DFT results

| Compound | Symmetry | System | Theory | Remark | Result | observed |
|---|---|---|---|---|---|---|
| Cr5Au3 | P4/mmm, #123 | - | PBEsol | doubtful | elastic stiffness c13 128.4 GPa; elastic stiffness c33 185.2 GPa; elastic stiffness c44 78.29 GPa; largest single-site spin moment (m_max) 3.332 Bohr magnetons; Poisson's ratio (Hill) 0.330; polycrystalline longitudinal elastic wave velocity vl 4.253 km s⁻¹ | - |
| Ca4RhAg3 | R-3m, #166 | - | mBEEF | - | V/N 24.5 Å³/atom | - |
| wurtzite mercury(II) telluride | P63mc, #186 | - | PET-OMat-S+D3(BJ) (machine-learned potential) | - | V/N 35.2 Å³/atom | HgTe (F-43m): volume 33.50 Å³/atom (diffraction) |
| TiNbN | P4/nmm, #129 | - | r2SCAN | - | elastic stiffness c33 362.7 GPa; elastic stiffness c44 80.38 GPa; Poisson's ratio (Hill) 0.322; polycrystalline longitudinal elastic wave velocity vl 7.240 km s⁻¹; S-wave velocity of the polycrystalline material 3.708 km s⁻¹; θD^el 529.1 K | - |
| Ga2ScB3N6 | P-62m, #189 | - | r2SCAN+D3(BJ) | - | theoretical direct band gap 1.543 eV | - |
| Li2MnCl4 | I-4, #82 | 120° spin spiral | HSE06 | - | largest single-site spin moment (m_max) 4.511 Bohr magnetons; E − E(FM start) -0.661 meV per Mn atom | - |
| K3NbSe2Te2 | Fmm2, #42 | - | HSE06 | - | cell length a 10.88 angstrom; unit-cell parameter b 12.68 angstrom; lattice parameter c 8.613 angstrom; density 3.485 g/cc; ⟨dNN⟩ 2.809 angstrom | - |
| CCl3F | Pnma, #62 | - | r2SCAN+D3(BJ) | - | enthalpy of formation -0.72 eV/atom | - |
| Rb2ZnCl2Br2 | I4/mmm | - | PBEsol | - | Hill shear modulus 8.05 GPa; E_Hill 21.27 GPa; elastic stiffness c11 36.30 GPa; elastic stiffness c12 11.82 GPa; elastic stiffness c13 11.88 GPa | - |
| Ti2NbWC3 | Cm, #8 | -1.2% equibiaxial strain in (001) | r2SCAN | - | V/N 11.5 Å³/atom | - |
| arsenious oxide | P-421c, #114 | - | HSE06 | - | average electron effective mass 0.67 m0 | - |
| Ge7C3 | Cm, #8 | - | PET-OMAD-S (machine-learned potential) | without LO-TO splitting | maximum zone-center phonon frequency (no LO-TO splitting) 869 cm⁻¹ | - |